1. cubic ZrPtZn2(110) surface (F-43m), thickness t = 4.5 Å: PBEsol work function 4.17 eV
2. trigonal Sc3AsS2 (P-3m1): PET-MAD-S 1.6 (machine-learned potential) C44 76.00 GPa, Poisson's ratio (Voigt–Reuss–Hill average) 0.237, longitudinal wave velocity of the polycrystalline aggregate 6.412 km s⁻¹, aggregate shear-wave velocity VS 3.764 km s⁻¹, Debye characteristic temperature from elastic data 468.7 K
3. scheelite-type BaWO4 (I41/a): PBEsol theoretical widest gap in the density of states around EF 4.611 eV, theoretical energy gap between occupied and unoccupied states 4.611 eV
4. Ba4PtAg2 (C2/m): PBEsol theoretical bandgap energy 0.00 eV
5. orthorhombic Hf2ZrIrAu2Al3 (Amm2), neutral antisite Hf on the Al sublattice (HfAl) (site 2 of 2), 36-atom supercell, referenced to the pure elements: PET-OMat-S (machine-learned potential) energy of formation 1.11 eV
6. Sc6Ru5Fe (Immm), neutral Fe-on-Ru antisite (site 3 of 3), 24-atom cell: HISS near-Fermi-level density of states (DOS, window half-width ≈ 0.4 eV) 0.385 states/eV per atom, spin polarisation near the Fermi level -8.27 %, net spin magnetic moment per cell 7.263 μ_B, max. atomic spin moment ms 3.169 μ_B
7. rhombohedral ordered Cd0.5Hg0.5S(10-10) surface (R-3m), thickness t = 4.7 Å: r²SCAN+D3(BJ) (remark: doubtful) work function 5.35 eV
8. orthorhombic CaAgBi (Cmc21), substitutional Mg impurity at the Ag site (MgAg), 1/8 substitution: PBEsol substitutional energy 0.36 eV
9. trigonal MgV2O4 (P3m1): r2SCAN formation energy from the elements -2.74 eV per atom
10. orthorhombic ordered PbS0.2Te0.6Se0.2 (Imm2): PBEsol (remark: doubtful: the cell and its end members may not have kept one structure) ΔH_mix relative to Pb5SSe4 (Immm) and Pb5STe4 (Immm) 12.59 meV/atom
11. CaBiO2Cl (P21/m): r2SCAN atomic volume 19.8 Å^3/atom
12. Sc3Rh (Pnma), Lu substituting for Sc (12-fold site), 1 in 24: r²SCAN+rVV10 substitutional energy 0.09 eV
13. monoclinic ordered AgAl0.5Ga0.5S2 (C2): PET-OMAD-S (machine-learned potential) atomic volume 20.8 Å^3/atom
14. BaZn2Bi2 (P-3m1), (10-11) surface, 10.8 Å film: HSE06 theoretical lowest direct bandgap 0.781 eV
15. trigonal ordered AlAs0.125Sb0.875 (P3m1), substitutional P impurity at the Sb site (PSb) (site 2 of 7), 1/21 substitution: r²SCAN+D3(BJ) substitutional energy -0.72 eV
16. Ba2Sr2O3 (Cmm2): WC (remark: doubtful: it includes the strain energy of another functional's geometry) ΔH_mix relative to Ba4O3 (P-43m) and Sr4O3 (P-43m) 9.066 meV/atom
17. Ti2WAl (Fm-3m), (110) surface, 4.5 Å film: PBEsol theoretical bandgap energy 0.00 eV
18. monoclinic TiNb2WC2 (Pm): HSE06 near-Fermi-level density of states (DOS, window half-width ≈ 0.4 eV) 0.307 states/eV per atom
19. tetragonal KMnCl3(100) surface (P4/mbm), thickness t = 6.9 Å: r2SCAN (remark: not the ground state) ionisation energy 5.50 eV
20. hexagonal FeB (P-6m2): r2SCAN atomic volume 8.0 Å^3/atom; vs measured: FeB (Pnma): volume 8.23 Å³/atom (300 K, diffraction)
21. monoclinic RhPt8Al2(001) surface (C2/m), thickness t = 5.9 Å: WC near-Fermi-level density of states (DOS, window half-width ≈ 0.2 eV) 0.964 states/eV per atom
22. tetragonal NbIr4Al5(110) surface (P4/mmm), thickness t = 6.3 Å: optB88-vdW near-Fermi-level density of states (DOS, window half-width ≈ 0.2 eV) 0.635 states/eV per atom
23. tetragonal Y4HfRh5 (P4/mmm): r²SCAN+D3(BJ) formation energy from the elements -0.91 eV per atom
24. orthorhombic Y2NiP (Amm2): WC lowest Γ-point phonon frequency excluding acoustic modes (imaginary reported as negative) 131.5 1/cm
25. monoclinic Au2CuSn4 (C2/m): PET-OMAD-S (machine-learned potential) bulk modulus B0 72 GPa
26. AuAlClBr3 (P1): PET-OMAD-S+D3(BJ) (machine-learned potential) bulk modulus B0 13 GPa
27. tetragonal Ag4Cu3(100) surface (I4mm), thickness t = 5.6 Å: HSE06 theoretical bandgap energy 0.00 eV
28. cubic HfV3N4 (Pm-3m): PBEsol formation energy from the elements -1.25 eV per atom
29. cubic Hf3Pt (Pm-3n): vdW-DF-cx near-Fermi-level density of states (DOS, window half-width ≈ 0.4 eV) 1.051 states/eV per atom
30. wurtz-stannite MgCu2SiSe4, substitutional Pd impurity at the Cu site (PdCu), 1/8 substitution: r2SCAN cell length a 7.910 Å, lattice constant b 6.843 Å, lattice parameter c 6.539 Å, average distance from the dopant site to its 4 nearest neighbors 2.551 Å, volume change per atom 0.699 %
31. trigonal TiNbMo (P3m1): HSE06 near-Fermi-level density of states (DOS, window half-width ≈ 0.4 eV) 0.845 states/eV per atom
32. Sr6GeN2 (C2/m), (010) surface, 7.9 Å film: HSEsol (remark: doubtful: it includes the strain energy of another functional's geometry) E_surf 0.47 J m-2